First-principles data

compound; symmetry; method; result; experiment
AlAsTe₃; #11; vdW-DF3-opt2; net magnetic moment μ 0.00 μB per atom; -
Ca₄SnSBr₂; #66; r2SCAN+rVV10; volume 28.3 Å^3/atom; -
Ruddlesden-Popper Sr₃Fe₂O₆; #139; r2SCAN; E_f -2.52 eV per atom; formation enthalpy = -684.6 kcal/mol (298 K)
Sr₃UO₆ (strontium uranium oxide); #14; r2SCAN+rVV10; volume 16.0 Å^3/atom; volume = 16.09 Å³/atom (diffraction)
TiMo₂C₂ (titanium molybdenum carbide); #60; PBEsol; volume 11.4 Å^3/atom; -
Ag₂SO₄; #70; LDA; net magnetic moment μ 0.00 μB per atom; -
intermetallic ScAl; #63; r2SCAN; E_f -0.44 eV per atom; -
Na₂BaGeTe₄; #121; r2SCAN+rVV10; "crystallographic density D_x 4.94 g/cm^3; energy relative to competing phases 10 meV per atom; atomisation energy per atom 3.33 eV per atom"; -
HgSe (mercury selenide); #86; HSE06; calculated min. direct gap 1.95 eV; HgSe (F-43m): band gap = 0.0 eV (zero-gap material)
Y3MnAu5; R-3; PBE; E_f -0.72 eV per atom; -
Sc2Pd2In; Immm; r2SCAN; net magnetic moment μ 0.00 μB per atom; -
Cs₂NaCrF₅ (cesium sodium chromium fluoride); #139; r2SCAN+U+rVV10; E_f -2.92 eV per atom; -
Li₄NF; #88; DD-RSH-CAM; calculated DD-RSH-CAM minimum direct gap minus fundamental gap 0.14 eV; -
Ba₂GaO₃Cl; #129; r2SCAN; E_f -2.66 eV per atom; -
HfTaCo₆Be₂B₂; #191; r2SCAN; "crystallographic density D_x 10.06 g/cm^3; energy relative to competing phases 75 meV per atom; atomisation energy per atom 5.53 eV per atom; DOS at the Fermi level 0.48 per eV per atom"; -
Ag₄Cl₅F₃; #6; PBEsol; calculated E_g 0.00 eV; -